Simulation summary

Crystal; Space group; Method; Highest magnetic moment on any atom [μB]; Magnetization [T]; Ferromagnetic stabilization energy relative to the lowest competing magnetic order [meV per magnetic atom]; expt.
Ba2CoO4; P-3m1, #164; r2SCAN+U; 2.98; 0.00; -15; Ba2CoO4 (monoclinic, P21/c): ordered moment 2.69 μB (single crystal, for Co, 5 K, single-crystal neutron diffraction)